Computed values

Calculations on WO3 (P4/nmm) with PET-OMAD-S (machine-learned potential) yield a volume per atom of 13.9 Å3/atom. Measurements on it find a volume of 13.83 Å³/atom (diffraction).
With PBEsol, we obtain for ScAl4N5 (Imm2) (remark: doubtful: it relaxed to a cell whose proportions differ from the given one's by over 8%) a volume per atom of 11.2 Å3/atom.
With r2SCAN, we obtain for germanium carbide (GeC) (P-6m2, hexagonal) a volume per atom of 12.1 Å3/atom.
Calculations on Ti2SnS6 (P-31m, trigonal) with LDA yield a volume per atom of 18.8 Å3/atom.
With PET-OMAD-S+D3(BJ) (machine-learned potential), we obtain for ZrS2 (Cmc21) a volume per atom of 20.7 Å3/atom.
With PBEsol, we obtain for Ca3PdAl3Ge2 (P-62m, hexagonal) a volume per atom of 20.0 Å3/atom.
Calculations on CaAu2GeS4 (I222, orthorhombic) with PET-OMAD-S (machine-learned potential) yield a volume per atom of 22.6 Å3/atom.
Calculations on Nb2W8Mo (C2/m, monoclinic) with PBEsol yield a volume per atom of 15.9 Å3/atom.
Calculations on Ba2Sr8Mg (C2/m, monoclinic) with PET-MAD-S 1.6 (machine-learned potential) yield a volume per atom of 53.9 Å3/atom.
Calculations on NbPt3Al2 (P4/mmm) with PBEsol yield a volume per atom of 14.8 Å3/atom.
With MACE-MPA-0 (machine-learned potential), we obtain for Mg4Zr3TiO12 (P-1) a volume per atom of 11.4 Å3/atom.
Calculations on Ba2SnO4 (Ama2) with rigid-ion Morse (force field) (remark: doubtful: it relaxed to a cell whose proportions differ from the given one's by over 8%) yield a volume per atom of 19.6 Å3/atom. Experimentally, Ba2SnO4 (I4/mmm) has a volume of 16.17 Å³/atom (diffraction).
Calculations on Cu2CdHfS4 (Fmm2, orthorhombic) with MACE-MPA-0 (machine-learned potential) yield a volume per atom of 21.8 Å3/atom.
With r2SCAN, we obtain for La3YSb4 (Cmmm, orthorhombic) a volume per atom of 34.0 Å3/atom.
With r2SCAN, we obtain for Ca3Hg2P4 (C2/m, monoclinic) a volume per atom of 22.2 Å3/atom.
With r2SCAN, we obtain for Ta2Nb4MoW5 (Cm, monoclinic) a volume per atom of 16.8 Å3/atom.